Simulation summary

Q: What does MACE-MPA-0 (machine-learned potential) give for WMoO5 (Amm2) (-1.5% biaxial strain in the (100) plane)?
A: The volume is 14 Å³/atom.

Q: What does MACE-MPA-0 (machine-learned potential) give for MnP-type PtGe (Pnma)?
A: The volume is 17 Å³/atom.
In the lab, it shows a volume of 16.14 Å³/atom (diffraction).

Task: estimate the PET-MAD-S 1.6 (machine-learned potential) result for SnSi3CGe3 (Cm) (+1.5% biaxial strain in the (001) plane).
Answer: volume 20 Å³/atom

Q: What does MACE-MPA-0 (machine-learned potential) give for InGaSb2 (P3m1)?
A: The volume is 33 Å³/atom.